Calculated properties

* thortveitite-type V2Mn2O7, +2.4% axial strain along [010] at fixed cross-section: SCAN largest on-site spin moment 4.378 μB; vs measured: unstrained V2Mn2O7 (alpha, triclinic, P-1): ordered moment = 5.19 μB (single crystal, for Mn, 4 K, single-crystal neutron diffraction refinement)
* cubic WNiSr2O6: MS2 largest on-site spin moment 1.694 μB; vs measured: WNiSr2O6 (tetragonal B-site ordered double perovskite, I4/m): ordered moment = 1.9 μB (for Ni, 1.5 K, neutron powder diffraction)